Formula	Symmetry	Case	Theory	Remark	Result	experimental value
tetragonal Ga3Ta2	P4/m	-	GGA-PBEsol	without LO-TO splitting	highest-frequency Γ mode without LO–TO splitting 243 cm-1	-
rhombohedral Mo3Se4	R-3m	two-dimensional crystal, 1L	PET-OMat-S (machine-learned potential)	doubtful: it includes the strain energy of another functional's geometry	formation energy from the elements -0.17 eV/atom	-
(001)-oriented monoclinic KSbO2 surface	C2/c	4.6 Å slab	HSE06	-	ionisation energy 5.26 eV	-
orthorhombic Ta2O5	Pmmn	-	GGA-PBEsol	-	computed bandgap energy 2.18 eV	Ta2O5 (Amm2): band gap = 4.0 eV (powder, diffuse reflectance)
(010)-oriented monoclinic ordered Cd0.75Zn0.25S0.25Se0.75 surface	Cm	8.3 Å slab	WC	-	ionisation energy 5.97 eV	-
monoclinic IrCoPt6Si8	Cm	-	GGA-PBEsol	-	average DOS within approximately ±0.4 eV of the Fermi level 0.240 states/eV per atom; excess enthalpy over a mechanical mixture of Cm Pt3IrSi4 and Cm Pt3CoSi4 3.405 meV atom⁻¹	-
6R-PbI2	R-3m	-	HSE06@PBE	-	computed minimum direct energy gap 2.824 eV	PbI2 (P-3m1): band gap = 2.3 eV
MgLiN	-	(101) slab, ca. 12 Å thick, outermost lithium exchanged for silver	GGA-PBEsol	doubtful: the gap is so narrow that the bands may be crossed or inverted	computed bandgap energy 0.10 eV	-
rhombohedral AlBAs2	R3m	S_As center (next to 1 B), substituted fraction x = 1/14	GGA-PBE	-	computed largest eigenvalue gap in the neighborhood of the Fermi level 0.486 eV; computed energy separation between the highest filled and lowest empty states 0.000 eV	-
(11-20)-oriented hexagonal close-packed Zr surface	-	9.7 Å slab	GGA-PBE	-	mean distance to the closest neighbouring atom 3.060 Å; film thickness (nucleus to nucleus) 7.796 Å; closest atom–atom distance 3.042 Å	-
(11-20)-oriented trigonal CuAuInSb surface	P3m1	6.5 Å slab	GGA-PBE	-	average DOS within approximately ±0.2 eV of the Fermi level 0.550 states/eV per atom	-
orthorhombic ordered Al0.25In0.75P0.25As0.75	Amm2	-	GGA-PBEsol	-	V/N 26.1 Å3/atom	-
cubic CoBe	Pm-3m	-	GGA-PBE	-	magnetization M 0.17 Bohr magnetons per atom	-
RuPdSi4	R-3m	neutral Pd-on-Ru antisite, 24-atom cell, from the pure elements	PET-OMAD-S (machine-learned potential)	-	E_form 0.10 eV	-
chalcopyrite CdGeP2	I-42d	-	LDA	-	V/N 21.6 Å3/atom	volume = 22.15 Å³/atom (diffraction)
(10-10)-oriented wurtzite GaN surface	-	5.6 Å slab	GGA-PBE	-	computed minimum direct energy gap 1.939 eV	bulk GaN (P63mc): band gap = 3.45 eV (298 K, direct)
AgAu5	-	(110) slab, t_film ≈ 8 Å, surface ∥ parent {210}_cubic	r²SCAN	-	vacuum work function 4.80 eV	-
monoclinic LiAsSe2	C2/m	neutral V_Se center (6-fold site), 32-atom supercell, referenced to the pure elements	PET-OMAD-S (machine-learned potential)	-	E_form 1.17 eV	-
Sn3Ge3SeS2Te3	Cm	-	r²SCAN	-	computed bandgap energy 0.61 eV	-
cubic LiNaS	F-43m	-	GGA-PBE	-	G_Hill 12.81 GPa; E_Hill 34.09 GPa; C11 64.87 GPa; C12 18.03 GPa; C44 8.34 GPa; Poisson's ratio from the Hill-averaged bulk and shear moduli 0.331	-
trigonal Pb3CSe	P3m1	-	PET-MAD-S 1.6 (machine-learned potential)	doubtful: it includes the strain energy of another functional's geometry	formation energy from the elements 0.43 eV/atom	-
trigonal NbWSe2Te2	P3m1	Ta_Nb center, substituted fraction x = 1/4	PBE+rVV10L	doubtful: it includes the strain energy of another functional's geometry	substitution energy 0.21 eV	-
(001)-oriented rutile TiO2 surface	P4_2/mnm	5.8 Å slab	LDA	-	computed minimum direct energy gap 2.788 eV	bulk TiO2 (rutile, P42/mnm): smallest direct gap = 3.2 eV
cubic Ag2O	-	-	MACE-MPA-0+D3(BJ) (machine-learned potential)	-	formation energy from the elements -0.10 eV/atom	formation enthalpy = -30.56 kJ/mol (298 K)
rhombohedral V3Al3N8	R3	C_N center (next to 3 Al), 6.25% C-doped	PBEsol+U	-	net spin magnetic moment per cell 1 μ_B; highest spin magnetic moment among all atomic sites 0.319 μ_B	-
monoclinic Zn4Cd2S3Te2Se	Cm	-	GGA-PBE	-	excess enthalpy over a mechanical mixture of Cm Cd2Zn4S3Te3 and Cm Cd2Zn4S3Se3 21.95 meV atom⁻¹	-
AgInS2	Pna21	(110) surface, 10.6 Å film	LDA	-	computed bandgap energy 0.64 eV	bulk AgInS2 (Pna21): band gap = 1.98 eV (300 K, polarized electroreflectance)
(100)-oriented orthorhombic ordered In0.4Ga0.6Sb surface	Imm2	8.9 Å slab	GGA-PBEsol	-	γ_surf 0.50 J/m^2	-
trigonal ordered In0.5Ga0.5S	P-3m1	two-dimensional crystal, 3-layer	CHGNet 0.3.0+D3(BJ) (machine-learned potential)	-	cleavage energy E_cl 0.41 J/m^2	-
orthorhombic SnTiMgO5	Cmc2_1	-	GGA-PBEsol	-	electron effective mass m* 1.34 m₀	-
3R-NbS2	-	two-dimensional crystal, 4-layer	rev-vdW-DF2	-	average DOS within approximately ±0.2 eV of the Fermi level 0.861 states/eV per atom	-
ordered Hf0.5Zr0.5Si	-	(010) slab, thickness: approx. 11 Å, indexing: ordered cell	GGA-PBEsol	-	average DOS within approximately ±0.2 eV of the Fermi level 0.671 states/eV per atom	-